GGA-PBEsol predicts that the cadmium zinc sulfide CdZn5S6 (#160) (+2% strain applied along the [0001] axis) has a ⟨ε⊥⟩ of -0.525 %.

r²SCAN gives MnFeCo2Ni4 intermetallic (#25) a near-Fermi-level density of states (DOS, window half-width ≈ 0.2 eV) of 0.679 states/eV per atom, a spin polarisation in the vicinity of the Fermi level of -58.77 % and a largest local spin magnetic moment μ_spin of 3.484 μB.

r²SCAN gives Fe2PtNi intermetallic (#65) (remark: doubtful: it includes the strain energy of another functional's geometry) a ΔEf of -0.20 eV per atom.

GGA-PBEsol gives AgAl (P3m1) a calculated bandgap of 0.00 eV.

r²SCAN gives anatase (TiO2) (+1.5% equibiaxial strain in (001)) a cell volume per atom of 11.5 A^3/atom. As measured, unstrained TiO2 (I41/amd) has a volume of 11.36 Å³/atom (diffraction).

PBE0 gives Al6 As1 P2 Sb3 (#25) a calculated minimum vertical band gap of 2.202 eV.

GGA-PBEsol predicts that CoNiSi (F-43m) has a cell volume per atom of 12.4 A^3/atom.

PBE+U gives the calcium iron molybdenum oxide Ca4Fe6MoO16 (#42) an a-axis length of 13.87 Å, a lattice parameter b of 13.88 Å and a unit-cell parameter c of 9.835 Å.

GGA-PBEsol gives RuCoSi2 (P21) (-3% biaxial strain in the (001) plane) an a-axis length of 4.424 Å, a lattice parameter b of 4.423 Å, a unit-cell parameter c of 4.718 Å, a density of 7.776 g cm⁻³, a ⟨dNN⟩ of 2.309 Å and a minimum first-shell distance around Co of 2.308 Å.

GGA-PBEsol predicts that WIrO6 (P4/mmm) has a cell volume per atom of 13.5 A^3/atom.

r²SCAN predicts that ordered MgTe0.75S0.25 (#8) has a density of 3.477 g cm⁻³, a ⟨dNN⟩ of 2.628 Å, an a-axis length of 16.30 Å, a lattice parameter b of 4.438 Å, a unit-cell parameter c of 7.658 Å and a ∠(a, c) of the conventional cell of 118.0 deg.

HSE06@PBE gives a freestanding sheet of In1 Sb3 Se6 (remark: doubtful) an E_vac − E_VBM of 5.43 eV.

GGA-PBE predicts that C1 Hf1 N1 Nb1 (#156) has a density of 10.69 g cm⁻³, a ⟨dNN⟩ of 2.241 Å, an a-axis length of 3.130 Å, a unit-cell parameter c of 5.444 Å and a Hf-site bond length averaged over the 6 nearest neighbours of 2.284 Å.

WC gives CuAu-ordered CuInSe2 (+1% equibiaxial strain in (001)) an elastic strain energy of 0.798 meV per atom and a mean biaxial stress (tension positive) of 0.597 GPa.

MS2 predicts that Pt5Ga3 intermetallic (#65) (pressurized to 15 GPa) has a calculated bandgap of 0.00 eV.

r2SCAN+SOC predicts that W2MoSi6 (C2/m) (+1% biaxial strain in the (010) plane) has a cell volume per atom of 13.6 A^3/atom.

SCAN predicts that a sheet of PbSnI4 has an E_vac − E_VBM of 6.33 eV.

DFT-LDA gives GaAl3P2As2 (Pm) (+1.6% uniaxial strain along [001]) a direction-averaged hole mass mh (harmonic mean) of 0.248 m_0.

GGA-PBEsol predicts that PdPtNi2 (P4mm) has a net magnetization of 0.49 μB per atom.

r²SCAN gives the cadmium cobalt oxide CdCoO2 (#26) (FM) a net magnetization of 0.76 μB per atom.

GGA-PBEsol gives B1 Be2 F2 O3 Rb1 (#155) (-1% strain applied along the [0001] axis) a direction-averaged hole mass mh (harmonic mean) of 2.543 m_0, an elastic strain energy of 0.159 meV per atom and an applied uniaxial stress (σ > 0 for tension) of -0.321 GPa.

GGA-PBE predicts that MnB2 (P6/mmm) (+6.75% shear strain between [11-20] and [0001]) (remark: not the ground state) has a near-Fermi-level density of states (DOS, window half-width ≈ 0.2 eV) of 0.322 states/eV per atom, an average electron speed at the Fermi level of 4.698 10⁵ m/s, a spin polarisation in the vicinity of the Fermi level of 2.25 %, a largest local spin magnetic moment μ_spin of 1.814 μB, an elastic strain energy of 14.46 meV per atom and a shearing stress (τ) of 9.128 GPa. When unstrained MnB2 (P6/mmm) is measured, the ordered moment is 2.6 μB (for Mn, 77 K).

GGA-PBEsol gives AuGaSeTe (P4mm) a ΔEf of -0.04 eV per atom.

GGA-PBE predicts that the yttrium selenide YSe (#225) (using the YS cell parameters) has a bulk elastic modulus of 133 GPa. In experiments on unstrained YSe (Fm-3m), the bulk modulus is 82 GPa.